When SiC2O6 (C222) is calculated with PBEsol, the average volume per atom is 9.9 Å^3/atom.
We ran PET-OMat-S (machine-learned potential) on InAg3O2 (Cmme) (at 6 GPa) and found that its average volume per atom is 16.7 Å^3/atom.
We ran PET-OMAD-S (machine-learned potential) on lanthanum scandate (LaScO3) (C2/m) (pressure: 12 GPa) and found that its average volume per atom is 12.7 Å^3/atom. Experiment gives LaScO3 (Pnma) at ambient pressure a volume of 13.31 Å³/atom (diffraction).
When MnFeSn4 intermetallic (I422) is calculated with SevenNet-0 (machine-learned potential), the average volume per atom is 19.2 Å^3/atom.
We ran LDA on CoNiSi (cobalt nickel silicide) (F-43m) and found that its average volume per atom is 12.0 Å^3/atom.
We ran PBE on BiCuSeO (P4/nmm) and found that its average volume per atom is 17.7 Å^3/atom.
We ran PBE+U on Co3Bi4O6F6 (P1) and found that its average volume per atom is 15.2 Å^3/atom.
When gold (Au) (I4/mmm) is calculated with LDA, the average volume per atom is 16.5 Å^3/atom. Experiment gives Au (Fm-3m) a volume of 16.96 Å³/atom (diffraction).
We ran r2SCAN on HfSi2O6 (C2) and found that its average volume per atom is 15.1 Å^3/atom.
We ran PBE on Mn2SeTe (P2/m) (+3% uniaxial strain along [001]) and found that its average volume per atom is 22.3 Å^3/atom.
We ran vdW-DF-C09 on Ge2SbScS5 (P3m1) and found that its average volume per atom is 21.1 Å^3/atom.
When Mg5HgTe6 (magnesium mercury telluride) (P3m1) is calculated with LDA (remark: doubtful), the average volume per atom is 32.4 Å^3/atom.